{"formula": "orthorhombic TiSbSe3", "sg": "Pnma", "xc": "r²SCAN+rVV10", "average volume per atom [Å³ per atom]": 24.5}
{"formula": "rhombohedral GaRu3Sc4", "sg": "R-3m", "xc": "r2SCAN", "electric field gradient Vzz at Ga [×10²¹ V/m²]": -0.74, "Ga-site field-gradient asymmetry parameter": 0.00, "absolute value of eQV_zz/h at the gallium nucleus [MHz]": 3.07, "frequency of the uppermost Ga NQR line [MHz]": 1.53}
{"formula": "YInO3", "sg": "P63/mmc", "experimental value": "YInO3 (P63cm): band gap = 3.8 eV (powder, diffuse reflectance edge)", "xc": "r²SCAN with spin–orbit coupling", "r2SCAN Eg w/ SOC [eV]": 2.64}
{"formula": "monoclinic AlAgP2Se6", "sg": "C2", "xc": "r²SCAN+rVV10", "elastic stiffness constant C46 [GPa]": -1.2}